formula  space group  system  theory  remark  result  experiment
BeSe$_2$Zn  R3m  neutral Zn-site vacancy, simulation box of 28 atoms  GGA-PBEsol  -  M$_{tot}$ per cell 0.041 μ_B; highest spin moment of any atom 0.008 μ_B  -
sphalerite (SZn)  -  (1 1 0) facet, 17.1 Å thick layer  PET-OMat-S+D3(BJ) (machine-learned potential)  -  surface energy per unit area 0.69 J/m²  -
As$_2$Be$_2$Ca  P-3m1  -  r²SCAN  -  cell length a 3.879 angstrom; c-axis length 6.799 angstrom; D$_{calc}$ 3.898 g/cm^3; avg. NN distance r$_{NN}$ 2.452 angstrom; shortest interatomic distance 2.329 angstrom  a = 3.876 Å (Guinier powder X-ray diffraction)
AuBe(0 0 1) slab  P2$_1$3  9.3 Å thick layer  PBEsol+D3(BJ)  doubtful: it includes the strain energy of another functional's geometry  surface energy per unit area 2.34 J/m²  -
ordered In$_{0.75}$Ga$_{0.25}$Se  -  substitutional Sn impurity at the In site (site 3 of 3) in a sheet, with 8.33% tin  GGA-PBEsol  -  thickness excluding van der Waals radii 5.344 angstrom; average nearest-neighbor distance at the 4-coordinate dopant site 2.709 angstrom; relative change in area per atom 1.167 %  -
rock-salt InN  Fm-3m  -  GGA-PBE  -  mean atomic volume 13.0 Å³ per atom  InN (P63mc): volume = 15.39 Å³/atom (diffraction)
N$_4$PbSi$_2$  Pm  -  GGA-PBEsol  doubtful  hole effective mass (harmonic mean over directions) 2.219 m_0  -
PdSe$_2$(0 0 1) slab  Pa-3  9.4 Å thick layer  r²SCAN  doubtful: it includes the strain energy of another functional's geometry  surface energy per unit area 0.29 J/m²  -
NiPd$_2$Sb$_4$  Cm  -  WC  -  electronic density of states near the Fermi level (within about 0.4 eV) 0.487 states/eV per atom; mixing energy relative to Ni$_3$Sb$_4$ and Pd$_3$Sb$_4$ in the C2/m structure 16.64 meV per atom  -
WC-type NNb  -  neutral H interstitial, simulation box of 36 atoms  GGA-PBEsol  -  maximum host-atom displacement 0.058 angstrom  -
BrCdCl$_5$Ge  -  isolated sheet  GGA-PBEsol  -  computed VBM–CBM gap 2.37 eV  -
ordered Sn$_{0.5}$Ge$_{0.5}$  Cm  substitutional Sb impurity at the Ge site (site 1 of 5), substituted fraction x = 1/15  BLYP  -  electronic density of states near the Fermi level (within about 0.4 eV) 0.197 states/eV per atom  -
CaSi$_2$Zr  Amm2  -  GGA-PBEsol  doubtful: it includes the strain energy of another functional's geometry  formation energy -0.64 eV atom⁻¹  -
Al$_2$AsGaP$_2$(11-20) slab  P3m1  5.9 Å thick layer  GGA-PBE  -  IP 5.30 eV  -
antifluorite Mg2Ge  Fm-3m  -  PBEsol+D3(BJ)  -  formation energy -0.30 eV atom⁻¹  formation enthalpy = -0.399 eV/atom (CaF2 type (C1), 298 K)
Al$_5$Ni$_2$  C2/m  -  r²SCAN+rVV10  -  electronic density of states near the Fermi level (within about 0.2 eV) 0.328 states/eV per atom  -
HfPt$_3$Se$_8$  P2/m  isolated sheet, 2 monolayers  PBE+D3(BJ)  -  computed direct gap E$_g$,dir 0.536 eV  -
NbWCN  P3m1  Ti substituting for Nb (site 3 of 3), 11.1% Ti  GGA-PBE  -  electronic density of states near the Fermi level (within about 0.4 eV) 0.439 states/eV per atom  -
Au$_4$F$_3$N$_3$(1 0 0) slab  C2  9.0 Å thick layer  GGA-PBE  -  surface energy per unit area 0.45 J/m²  -
GeSiTi(1 0 0) slab  Fdd2  4.9 Å thick layer  r²SCAN  -  electronic density of states near the Fermi level (within about 0.2 eV) 0.456 states/eV per atom  -
calcite-type BGaO$_3$  -  neutral Ga-site vacancy, simulation box of 40 atoms  GGA-PBE  -  M$_{tot}$ per cell 3 μ_B; highest spin moment of any atom 0.193 μ_B  -
C$_2$SiTi  R3m  -  HSE  -  computed VBM–CBM gap 2.07 eV  -
C$_3$Ge  P-4m2  -  MACE-MPA-0 (machine-learned potential)  -  G$_{VRH}$ 157.2 GPa; aggregate Young's modulus Y (VRH) 376.4 GPa; Poisson's ratio (Voigt–Reuss–Hill average) 0.197; speed of sound (longitudinal, polycrystalline) 8.987 km s⁻¹; speed of sound (shear waves, polycrystal) 5.520 km s⁻¹; θ$_D$^el 880.4 K  -
Al$_2$Cu(0 1 0) slab  Cmcm  17.5 Å thick layer  r²SCAN+D3(BJ)-ATM  -  work function φ 4.46 eV  -
ordered GeTe$_{0.5}$Se$_{0.5}$  -  isolated sheet  GGA-PBEsol  -  computed VBM–CBM gap 0.87 eV  -
HfZr3Si4Se4  I4mm  -  GGA-PBE  -  computed VBM–CBM gap 0.00 eV  -
ordered MoS$_{1.5}$Se$_{0.5}$  Cm  isolated sheet, 1L  r²SCAN+rVV10  doubtful  IP 6.16 eV  -
HfTaAlC  P-3m1  N substituting for C (next to 6 Ta), 1 in 8  GGA-PBE  -  electronic density of states near the Fermi level (within about 0.4 eV) 0.328 states/eV per atom  -
rutile-type O$_2$Zr(0 0 1) slab  -  6.5 Å thick layer  LAK  -  electron affinity χ 2.30 eV  O2Zr (phase not stated): electron affinity = 2.5 eV
MgTe  I4/mmm  Sb substituting for Mg, under +1.5% of biaxial strain in the (001) plane, 3.7% Sb  GGA-PBEsol  -  computed largest gap near E$_F$ 0.740 eV; computed E$_{LUMO}$ − E$_{HOMO}$ 0.000 eV  undoped MgTe (F-43m): band gap = 3.6 eV
As$_3$Ga$_6$PSb$_2$  Pmm2  neutral Ga-site vacancy (site 5 of 6), 24-atom cell, chemical potentials of the pure elements  GGA-PBE  -  E$_{form}$ 2.24 eV  -
BiSbSe2Te  R3m  sheet, 1 layer  PBE+D3(BJ)  -  cleavage energy 0.42 J/m²  -